According to Ziman's formula (on r2SCAN's electron-phonon coupling, with PBEsol's spin-orbit correction), CaGaSn (space group P63/mmc) has a rise of the phonon-limited resistivity with temperature at 300 K in r2SCAN, with any correction for spin-orbit coupling of 0.352 % per K.
According to r2SCAN+rVV10, the (221) facet of Y3InSe6 (space group #36) has a surface energy of 0.6 J/m².
At the r²SCAN level, palladium triphosphide (space group #204) shows a shear modulus of 58 GPa and a Young's modulus of 150 GPa.
According to PBEsol, harmonic, Ba2Te3 (space group P-1) has a lowest optical phonon at Γ (negative if imaginary) by PBEsol of 41 cm⁻¹, a highest phonon at Γ without the LO shift by PBEsol of 115 cm⁻¹, a lowest phonon among the waves that double the cell (negative if imaginary) by PBEsol of 9 cm⁻¹ and a top of the phonon spectrum by PBEsol of 144 cm⁻¹.
According to r²SCAN, VFe14Ge (space group Cmmm) has a largest atomic moment of 2.82 μB, a magnetisation of 2.07 T and a size of the spin polarisation at Fermi level of 37 %.
According to r²SCAN, the (41-50) surface of Pt3AuB (space group P-62m) has a surface energy of 1.5 J/m².
According to phonons at Γ and the response to a field (r2SCAN), KCu2NbSe4 (space group #40) has a static permittivity, as AMSET was given it of 12.4 and a polar phonon's effective energy of 10 meV.
At the r²SCAN level, Ti6ON5 (space group #12) shows an energy of formation of -2.1 eV per atom.
According to r²SCAN, the (40-1) facet of As2TeSe2 (space group #12) has a surface energy of 0.1 J/m².
As measured, V (Im-3m) has a shear modulus of 46.8 GPa (ultrasonic) and a Young's modulus of 130 GPa (bcc). At the r2SCAN+rVV10 level, vanadium (space group #229) shows a shear modulus of 31 GPa and a Young's modulus of 88 GPa.
According to G0W0@r2SCAN, gallium(III) arsenide has a complexity factor of the holes by G0W0 of 2.0, a hole mass by G0W0, in the lightest direction of 0.39 mₑ, a hole mass by G0W0, in the heaviest direction of 0.39 mₑ, an assured complexity factor of the holes by G0W0 of 2.0 and an assured density-of-states mass of the holes by G0W0 of 0.61 mₑ.
According to r2SCAN+rVV10, Sc3Rh7P4 (space group #12) has a net moment of 0.0 μB per atom.
According to Boltzmann equation in r2SCAN, CuCd2InS4 (space group #121) has a share of the lattice thermal conductivity that is tunnelling between modes at 300 K by the Boltzmann equation in r2SCAN of 1.64 %, a ratio of the best direction's lattice thermal conductivity to the worst's at 300 K by the Boltzmann equation in r2SCAN of 1.01, a lattice thermal conductivity in its worst direction at 300 K by the Boltzmann equation in r2SCAN of 7.90 W/(m K), a mean width of the phonons, as a share of their frequency, at 300 K by the Boltzmann equation in r2SCAN of 1.91 % and a mean lattice thermal conductivity in r2SCAN at 300 K of 8 W/(m K).
According to DD-r2SCANH with spin-orbit coupling, CsCuZrSe3 (space group #63) has an excess of the least direct gap over the band gap by DD-r2SCANH of 0.00 eV.
In experiments on BaAg2GeS4 (I-42m), the volume is 23.36 Å³/atom (diffraction). At the r²SCAN level, BaAg2GeS4 (space group #121) shows a volume of 24 Å³ per atom.
According to HSE06, on the structure from r2SCAN+rVV10, As2SeS2 (space group #14) has an electronic permittivity in HSE06 of 7.75.
At the r²SCAN level, Sc4TiN5 (space group #87) shows a density of 4.54 g/cm³, an energy above competing phases of 7 meV/atom, a cohesive energy of 6.60 eV/atom and a states at Fermi level of 0.18 per eV per atom.
At the r²SCAN level, Sc5Se6 (space group #12) shows a resistivity at 300 K of a square wire 8 nm wide in r2SCAN, with any correction for spin-orbit coupling of 42.6 μΩ cm, a Drude lifetime of the electrons at 300 K in r2SCAN, with any correction for spin-orbit coupling of 9.1 fs, a phonon-limited resistivity at 77 K by Ziman's formula in r2SCAN, with any correction for spin-orbit coupling of 5.25 μΩ cm, a plasma energy in r2SCAN, with any correction for spin-orbit coupling of 3.80 eV, a rise of the phonon-limited resistivity with temperature at 300 K in r2SCAN, with any correction for spin-orbit coupling of 0.367 % per K and a ratio of the highest to the lowest resistivity by direction in r2SCAN, with any correction for spin-orbit coupling of 1.79.
At the r2SCAN with the gap of G0W0@r2SCAN, with independent particles level, CsSnS3 (space group #2) (gap: G0W0, wavelength: 450, height: 90) shows a highest principal refractive index at 450 nm of 2.29.
According to r²SCAN, VB3 (space group #12) has a resistivity at 300 K of a square wire 8 nm wide in r2SCAN, with any correction for spin-orbit coupling of 32.0 μΩ cm, a Drude lifetime of the electrons at 300 K in r2SCAN, with any correction for spin-orbit coupling of 35.8 fs, a phonon-limited resistivity at 77 K by Ziman's formula in r2SCAN, with any correction for spin-orbit coupling of 0.36 μΩ cm, a plasma energy in r2SCAN, with any correction for spin-orbit coupling of 3.09 eV, a rise of the phonon-limited resistivity with temperature at 300 K in r2SCAN, with any correction for spin-orbit coupling of 0.574 % per K and a ratio of the highest to the lowest resistivity by direction in r2SCAN, with any correction for spin-orbit coupling of 2.95.
According to r2SCAN, from the Fermi surface, Ti3ZnB4 (space group #47) has a mean plasma frequency of 2.85 eV.
According to r²SCAN, Ti3Ta2C4 (space group #12) has a volume of 12 Å³ per atom.
At the HSE level, Y3AuO (space group #63) shows a computed band gap of 0.0 eV.
At the r2SCAN, from the Fermi surface level, Ba2Ge3 (space group #63) shows a mean plasma frequency of 3.16 eV.